crystal; space group; system; theory; lowest optical-branch frequency at the BZ center (negative for an imaginary mode) [cm-1]; mean phonon thermal conductivity κ_ph at a temperature of 300 K [W m-1 K-1]; lattice thermal conductivity κ_⊥ (normal to c) at 300 K [W m-1 K-1]; κ_ph ∥ c at 300 K [W m-1 K-1]; average lattice thermal conductivity of the isotopically pure crystal at 300 K [W m-1 K-1]; lab value
wurtzite boron phosphide; P63mc, hexagonal; under biaxial strain of +1% in the (0001) plane; PBEsol; 208.6; 378.4; 399.4; 336.2; 408.6; "unstrained BP (F-43m): thermal conductivity = 350 W/(m K) (300 K); unstrained BP (zincblende, F-43m): thermal conductivity = 4.6 W/(cm K)"